DFT results

Within optB88-vdW, ZnB4In (Pmmm) is found to have a density of states within about 0.2 eV of the Fermi level of 0.211 states/eV per atom.
the calcium titanium niobium oxide Ca₂TiNbO₆ (P4/mmm) (cell parameters taken from Sr₂TiNbO₆) was studied in r²SCAN, where its density of states within about 0.2 eV of the Fermi level equals 0.206 states/eV per atom.
Ge₂InSbTe₅ (P3m1) was studied in DFT-LDA, where its density of states within about 0.2 eV of the Fermi level equals 0.343 states/eV per atom.
CoNiSi2 (Pmn21) was studied in GGA-PBE, where its density of states within about 0.2 eV of the Fermi level equals 0.356 states/eV per atom.
Within GGA-PBE, B2 FeRh (Pm-3m) is found to have a density of states within about 0.2 eV of the Fermi level of 0.953 states/eV per atom, a mean Fermi velocity of 2.948 10⁵ m/s, a spin polarisation near the Fermi level of -80.45 %, a shear modulus (Hill average) of 79.81 GPa, a Young's modulus (Hill average) of 211.0 GPa and an elastic constant C11 of 263.4 GPa. When FeRh (Pm-3m) is measured, the Young's modulus is 170 GPa (measured Young's modulus).
Pd₃Ir intermetallic (C2/c) was studied in LAK, where its density of states within about 0.2 eV of the Fermi level equals 1.343 states/eV per atom.
Within GGA-PBE, B2 GaRu (Pm3̄m) is found to have a density of states within about 0.2 eV of the Fermi level of 0.893 states/eV per atom and a mean Fermi velocity of 4.786 10⁵ m/s.
NbTaSi2 (Pmm2) (-1% uniaxial strain along [001]) was studied in GGA-PBEsol, where its density of states within about 0.2 eV of the Fermi level equals 0.380 states/eV per atom, its mean Fermi velocity equals 6.933 10⁵ m/s, its energy relative to the unstrained cell equals 0.817 meV/atom and its uniaxial stress, positive in tension equals -1.683 GPa.
MgNiPCl (I4̄m2) was studied in r2SCAN+rVV10, where its density of states within about 0.2 eV of the Fermi level equals 0.776 states/eV per atom.
Within PBE+D3(BJ), ZrSeTe (P6₃mc) is found to have a density of states within about 0.2 eV of the Fermi level of 0.229 states/eV per atom.
Within GGA-PBEsol, Ga₃Sb₂As (P3m1) (remark: doubtful) is found to have a density of states within about 0.2 eV of the Fermi level of 0.034 states/eV per atom.
Within GGA-PBE, Ag₂NiSn intermetallic (Pmn2₁) (under biaxial strain of -2.4% in the (010) plane) is found to have a density of states within about 0.2 eV of the Fermi level of 0.462 states/eV per atom.
the zirconium titanium vanadium silicide Zr₂TiVSi₄ (Pmmm) (at p = 5 GPa) was studied in WC, where its density of states within about 0.2 eV of the Fermi level equals 0.525 states/eV per atom.
Within WC, the titanium molybdenum sulfide TiMoS₃ (P2₁/m) (under biaxial strain of -2.25% in the (001) plane) is found to have a density of states within about 0.2 eV of the Fermi level of 0.349 states/eV per atom.
MnPtNiIn intermetallic (F4̄3m) was studied in revPBE, where its density of states within about 0.2 eV of the Fermi level equals 0.584 states/eV per atom, its mean Fermi velocity equals 5.470 10⁵ m/s, its spin polarisation near the Fermi level equals -29.10 % and its largest spin moment on one atom equals 3.706 μB.
Within WC, CoPd (R-3m) (-0.75% biaxial strain in the (10-10) plane) is found to have a density of states within about 0.2 eV of the Fermi level of 1.093 states/eV per atom, a mean Fermi velocity of 3.528 10⁵ m/s, a spin polarisation near the Fermi level of -74.72 % and a largest spin moment on one atom of 1.920 μB. When unstrained CoPd (alloy, Fm-3m) is measured, the ordered moment is 2 μB (for Co, neutron diffuse scattering).
Within GGA-PBEsol, the chromium molybdenum nitride CrMoN₂ (P3m1) (under biaxial strain of -1% in the (0001) plane) is found to have a density of states within about 0.2 eV of the Fermi level of 0.527 states/eV per atom, an energy relative to the unstrained cell of 4.406 meV/atom and a mean in-plane stress, positive in tension of -7.837 GPa.
Within optB88-vdW, TiNiGeSi (Pmn2₁) is found to have a density of states within about 0.2 eV of the Fermi level of 0.432 states/eV per atom.
PdAsSe (Immm) (at 5 GPa) was studied in rev-vdW-DF2, where its density of states within about 0.2 eV of the Fermi level equals 0.556 states/eV per atom.
GaAlNP (Pmm2) (+1% biaxial strain in the (001) plane) was studied in WC (remark: doubtful), where its density of states within about 0.2 eV of the Fermi level equals 0.030 states/eV per atom.
CaCu5-type ThNi₅ (under biaxial strain of +0.75% in the (0001) plane) was studied in DFT-LDA, where its density of states within about 0.2 eV of the Fermi level equals 1.209 states/eV per atom, its spin polarisation near the Fermi level equals -10.46 % and its largest spin moment on one atom equals 0.143 μB.
Within GGA-PBE, Li4CuAsF3 (P6/mmm) is found to have a density of states within about 0.2 eV of the Fermi level of 0.447 states/eV per atom.
the magnesium chromium boride Mg₂CrB₆ (P6/mmm) was studied in r²SCAN (remark: doubtful), where its density of states within about 0.2 eV of the Fermi level equals 0.254 states/eV per atom.
Within r²SCAN, Ga2PAs (R-3m) (on the lattice of Al2PAs) is found to have a density of states within about 0.2 eV of the Fermi level of 0.429 states/eV per atom and a mean Fermi velocity of 8.414 10⁵ m/s.
Nb₂CAs (Pmc2₁) (at p = 4.5 GPa) was studied in r²SCAN, where its density of states within about 0.2 eV of the Fermi level equals 0.392 states/eV per atom.
Within TPSS, PtCu₄Al₂ intermetallic (R3m) is found to have a density of states within about 0.2 eV of the Fermi level of 0.331 states/eV per atom.
ordered Ga₀.₂₅Al₀.₇₅P (Pmm2) was studied in r²SCAN, where its density of states within about 0.2 eV of the Fermi level equals 0.117 states/eV per atom.
Within r2SCAN+D3(BJ), β′-AgZn (Pm3̄m) is found to have a density of states within about 0.2 eV of the Fermi level of 0.230 states/eV per atom and a mean Fermi velocity of 14.75 10⁵ m/s.
Within GGA-PBEsol, ZnGeN2 (P-6m2) is found to have a density of states within about 0.2 eV of the Fermi level of 0.221 states/eV per atom and a mean Fermi velocity of 3.317 10⁵ m/s.
rock-salt ScN (Fm-3m) was studied in GGA-PBE, where its density of states within about 0.2 eV of the Fermi level equals 0.022 states/eV per atom, its shear modulus (Hill average) equals 155.8 GPa, its Young's modulus (Hill average) equals 370.9 GPa, its elastic constant C11 equals 389.3 GPa, its elastic constant C12 equals 104.9 GPa and its elastic constant C44 equals 165.6 GPa.
V4N (Pm-3m) was studied in BLYP, where its density of states within about 0.2 eV of the Fermi level equals 1.396 states/eV per atom.
Within GGA-PBE, CuCd₂Al intermetallic (Pm) is found to have a density of states within about 0.2 eV of the Fermi level of 0.229 states/eV per atom.